Simulation summary

We ran DFT-PBEsol on Ni$_2$PtMnW$_2$ in P4mm ((100) plane strained biaxially by -1.6%) and found that its density of states within about 0.4 eV of the Fermi level is 0.909 states/eV per atom, its largest spin moment on one atom is 2.544 μB, its energy relative to the unstrained cell is 10.33 meV/atom and its mean in-plane stress, positive in tension is -7.902 GPa. When Ti$_3$Nb$_2$S$_2$Se$_8$ in P3m1 is calculated with DFT-HSE06, the density of states within about 0.4 eV of the Fermi level is 0.311 states/eV per atom. When Ti2WMoCo8 in P3m1 (at 1.5 GPa) is calculated with DFT-PBEsol, the density of states within about 0.4 eV of the Fermi level is 1.423 states/eV per atom, the spin polarisation near the Fermi level is -11.59 % and the largest spin moment on one atom is 0.755 μB. We ran GAM on triclinic C₁₂H₁₆Cl₂AuN₄O₂ in P1̄, triclinic (+0.8% biaxial strain in the (001) plane) (remark: doubtful: the average over energy may be far from the value at the Fermi level itself, and can even change the other way) and found that its density of states within about 0.4 eV of the Fermi level is 0.074 states/eV per atom. When GaIn$_5$N$_5$As in Cm ((001) plane strained biaxially by -1%) is calculated with DFT (LDA), the density of states within about 0.4 eV of the Fermi level is 0.074 states/eV per atom. When Fe8Al2Si in C2/m (spins alternating (010) planes) is calculated with DFT-PBEsol, the density of states within about 0.4 eV of the Fermi level is 1.185 states/eV per atom, the largest spin moment on one atom is 1.747 μB and the energy relative to the ferromagnetic start is 102.4 meV per Fe atom. When HfGa2-type Al$_2$Ti ((001) plane strained biaxially by +0.75%) is calculated with rMS-RPBEl, the density of states within about 0.4 eV of the Fermi level is 0.436 states/eV per atom. When Nb3WPt8 in Immm is calculated with vdW-DF, the density of states within about 0.4 eV of the Fermi level is 0.529 states/eV per atom. When ordered TiTaSe$_{3.5}$Te$_{0.5}$ in Pm is calculated with TM, the density of states within about 0.4 eV of the Fermi level is 0.453 states/eV per atom. We ran WC on Mo$_5$W$_2$Ta in I4/mmm and found that its density of states within about 0.4 eV of the Fermi level is 0.504 states/eV per atom. We ran DFT-PBEsol on In$_4$Au$_9$ in P-43m ((001) plane strained biaxially by -1.5%) and found that its density of states within about 0.4 eV of the Fermi level is 0.215 states/eV per atom, its energy relative to the unstrained cell is 4.342 meV/atom and its mean in-plane stress, positive in tension is -2.346 GPa. When Ti$_2$ZrTaO$_8$ in P422 is calculated with DFT-r2SCAN, the density of states within about 0.4 eV of the Fermi level is 0.253 states/eV per atom, the spin polarisation near the Fermi level is 88.88 % and the largest spin moment on one atom is 0.445 μB. We ran DFT-r2SCAN on Ru$_6$TiSi$_5$ in Cmmm (+1% uniaxial deformation along [010]) and found that its density of states within about 0.4 eV of the Fermi level is 0.167 states/eV per atom, its energy relative to the unstrained cell is 1.165 meV/atom and its uniaxial stress, positive in tension is 2.944 GPa. When PbSnRh$_6$ in C2/m (C2/m ordered phase) is calculated with DFT-HSE06, the density of states within about 0.4 eV of the Fermi level is 0.753 states/eV per atom. When GaTa$_3$C$_2$ in P6$_3$/mmc is calculated with revTPSS, the density of states within about 0.4 eV of the Fermi level is 0.217 states/eV per atom. We ran DFT-PBEsol on Ge2Si3C2 in R3m (at 1.5 GPa) and found that its density of states within about 0.4 eV of the Fermi level is 0.181 states/eV per atom. We ran DFT-PBEsol on Hf4CoNi3Ge4 in I-42m (+1% biaxial strain in the (001) plane) and found that its density of states within about 0.4 eV of the Fermi level is 0.643 states/eV per atom, its energy relative to the unstrained cell is 2.380 meV/atom and its mean in-plane stress, positive in tension is 2.624 GPa. We ran DFT-r2SCAN on AgCuHgGeSe4 in Ama2 (+1.2% uniaxial strain along [100]) and found that its density of states within about 0.4 eV of the Fermi level is 0.404 states/eV per atom, its energy relative to the unstrained cell is 0.415 meV/atom and its uniaxial stress, positive in tension is 0.471 GPa. When HfTiTe4 in C2/m is calculated with r²SCAN+D3(BJ), the density of states within about 0.4 eV of the Fermi level is 0.389 states/eV per atom and the energy relative to the P2/m order is -0.875 meV/atom. When silicon ditelluride in Pa-3 is calculated with r²SCAN+rVV10, the density of states within about 0.4 eV of the Fermi level is 0.552 states/eV per atom. When Au$_3$GaSbBi in P2$_1$/m (fixed Au$_3$InSbBi cell) is calculated with rMS-RPBEl, the density of states within about 0.4 eV of the Fermi level is 0.383 states/eV per atom. When ZnNiPt$_2$ in I4/mmm (collinear AFM, moments changing sign from one (110) plane to the next) is calculated with OFR2, the density of states within about 0.4 eV of the Fermi level is 0.792 states/eV per atom and the largest spin moment on one atom is 0.813 μB. When PdCoFe$_{10}$ in C2/m (uniaxial ε_[010] = +2%, ε$_⊥$ = 0) is calculated with DFT-HSE06, the density of states within about 0.4 eV of the Fermi level is 0.366 states/eV per atom, the spin polarisation near the Fermi level is -39.94 % and the largest spin moment on one atom is 3.209 μB. We ran DFT-HSE06 on Ni$_2$NpGe$_2$ in P4/mmm (+1% uniaxial deformation along [001]) and found that its density of states within about 0.4 eV of the Fermi level is 0.647 states/eV per atom and its largest spin moment on one atom is 3.235 μB. We ran DFT-HSE06 on Ti8NiHg3 in P4/mmm (on the lattice of Ti8NiZn3) and found that its density of states within about 0.4 eV of the Fermi level is 0.589 states/eV per atom. We ran MS0 on PbTi$_4$C$_3$ in P6$_3$/mmc and found that its density of states within about 0.4 eV of the Fermi level is 0.323 states/eV per atom. We ran DFT-r2SCAN on ordered Ti$_5$Zn$_4$Al$_{0.5}$Ga$_{0.5}$ in I4/mmm and found that its density of states within about 0.4 eV of the Fermi level is 0.898 states/eV per atom. When Ga$_5$Mn$_2$ in P4/mbm ((001) plane strained biaxially by -4.5%) is calculated with DFT-PBEsol, the density of states within about 0.4 eV of the Fermi level is 0.495 states/eV per atom, the spin polarisation near the Fermi level is -25.82 %, the largest spin moment on one atom is 1.947 μB, the energy relative to the unstrained cell is 59.78 meV/atom and the mean in-plane stress, positive in tension is -16.23 GPa. Experiment gives unstrained Ga5Mn2 (P4/mbm) an ordered moment of 1.777 μB (for Mn, neutron diffraction). When GaBiAg$_2$Se$_4$ in P-1 (C2/m ordered phase) is calculated with DFT-PBEsol, the density of states within about 0.4 eV of the Fermi level is 0.264 states/eV per atom. We ran DFT-r2SCAN on FePdB2 in Imma (spins alternating (110) planes) and found that its density of states within about 0.4 eV of the Fermi level is 0.417 states/eV per atom and its largest spin moment on one atom is 1.595 μB. When ZrTi7Au2Ag2 in I4mm (+2.25% biaxial strain in the (001) plane) is calculated with vdW-DF-cx, the density of states within about 0.4 eV of the Fermi level is 0.776 states/eV per atom. We ran WC on La$_5$BaS$_8$ in I-4 and found that its density of states within about 0.4 eV of the Fermi level is 0.603 states/eV per atom.